Computed values

With MACE-MPA-0 (machine-learned potential), we obtain for CaFe2P2 (I4/mmm) (remark: doubtful: it relaxed to a cell whose proportions differ from the given one's by over 8%) a cell volume per atom of 14.8 Å³/atom. As measured, it has a volume of 14.84 Å³/atom (diffraction).

With DFT-PBEsol, we obtain for cubic Si4GeC3 (P-43m) (remark: doubtful) a DOS near EF (about ±0.4 eV) of 0.117 states/eV per atom.

With PBEsol+D3(BJ), we obtain for an Al substitutional on Si in rhombohedral ZnSiO3 (R32) (1 out of 8) a computed largest eigenvalue gap in the neighborhood of the Fermi level of 3.374 eV and a computed occupied-unoccupied gap of 0.000 eV.

Calculations on monoclinic Al7Ni (C2/m) with DFT-PBEsol yield a lattice constant a of 5.545 Å, a b lattice parameter of 5.545 Å and a c of 8.265 Å.

Calculations on a trigonal SnO2(0001) slab (P3221) (d_slab = 6.4 Å) with DFT-PBE yield an ionization potential of 7.96 eV. When SnO2 (P42/mnm) is measured, the ionisation energy is 8.6 eV.

Calculations on a Ge substitutional on P in Na3As-type Li3P (biaxial ε∥ = +2% on (0001), 5.56% Ge) with r²SCAN+D3(BJ)-ATM (remark: doubtful) yield a total spin magnetic moment of the cell of 1 μB.

Calculations on a rhombohedral TaSiC2(11-20) slab (R3m) (d_slab = 6.4 Å) with DFT (r2SCAN) yield an electron affinity (EA) of 4.04 eV.

With DFT-PBEsol, we obtain for a neutral missing Zn atom in L21 ZnNi2Ge (32 atoms per supercell) a mean outward relaxation of the nearest neighbours around the defect of -0.026 Å and a largest atomic shift in the host crystal of 0.046 Å.

With r²SCAN+D3(BJ), we obtain for an orthorhombic Al2Ga3P2As3(100) slab (Imm2) (d_slab = 8.0 Å) (remark: doubtful: it includes the strain energy of another functional's geometry) a γ_surf of 0.97 J/m^2.

Calculations on the (100) surface of BaSrCuO3 (Pmmn) (3.7 Å film) with vdW-DF2 yield a DOS near EF (about ±0.2 eV) of 0.323 states/eV per atom.

Calculations on an orthorhombic ZnHg2Cd2S5(100) slab (Imm2) (d_slab = 6.1 Å) with DFT-PBEsol yield an electron affinity (EA) of 4.43 eV.

With DFT-PBE, we obtain for the (110) surface of Ba2S3 (I41md) (4.3 Å film) an ionization potential of 4.26 eV.

Calculations on K2PtBr4 (P4/mmm) (under +2.4% of biaxial strain in the (001) plane (on the ordered crystal's own axes)) with DFT-PBE yield a lattice constant a of 7.679 Å and a c of 4.401 Å. When unstrained K2PtBr4 (P4/mmm) is measured, a = 7.35, c = 4.326 Å (cell quoted from ICSD 6063).

With EAM (force field), we obtain for the (111) surface of Cu (Fm-3m) (10.3 Å film) a γ_surf of 1.24 J/m^2. Measurements on Cu (Fm-3m) find a mean surface energy of 1.725 J/m².

Calculations on a neutral In interstitial in Cu2InGaTe4 (I-4) (32-atom cell, from the pure elements) with PBE+D3(BJ) (remark: doubtful: it includes the strain energy of another functional's geometry) yield an E_f of 1.76 eV.

Calculations on monoclinic CoIrGeSi (P21) with DFT-PBE yield a computed energy gap of 0.00 eV.

Calculations on a cubic IrNbTa2(110) slab (Fm-3m) (d_slab = 6.8 Å) with DFT (LDA) (remark: doubtful: it includes the strain energy of another functional's geometry) yield a γ_surf of 3.05 J/m^2.

Calculations on tetragonal Sn2SiGe (P-4m2) with DFT-PBE yield a DOS near EF (about ±0.4 eV) of 0.042 states/eV per atom.

With PET-OMat-S (machine-learned potential), we obtain for cubic CoMoSi (F-43m) a cell volume per atom of 14.2 Å³/atom.

Calculations on a sheet of Si4H (with Br for the outermost H) with DFT-PBE yield an electron affinity (EA) of 4.52 eV.

With DFT-PBEsol, we obtain for a Ta substitutional on W (next to 4 Mo and 4 W) in rhombohedral Mo4W3 (R3m) (1 out of 12) a DOS near EF (about ±0.4 eV) of 0.538 states/eV per atom.

Calculations on the (110) surface of Ti2GaAl (Pmmm) (6.9 Å film) with vdW-DF-cx yield a DOS near EF (about ±0.2 eV) of 1.146 states/eV per atom.

Calculations on an In substitutional on Si in a sheet of SiTe2 (8.33% In-doped) with DFT-PBE (remark: doubtful: the k-mesh, or the interpolation on it, may be too coarse) yield a DOS near EF (about ±0.4 eV) of 0.508 states/eV per atom.

Calculations on a Bi substitutional on Te in hexagonal MoNbSe2Te2 (P-6m2) (1 out of 8) with PBE+D3(BJ) yield a lattice constant a of 3.367 Å, a c of 13.62 Å, an average of the 3 shortest interatomic distances from the doping site of 3.012 Å and a relative change in volume per atom of 0.092 %.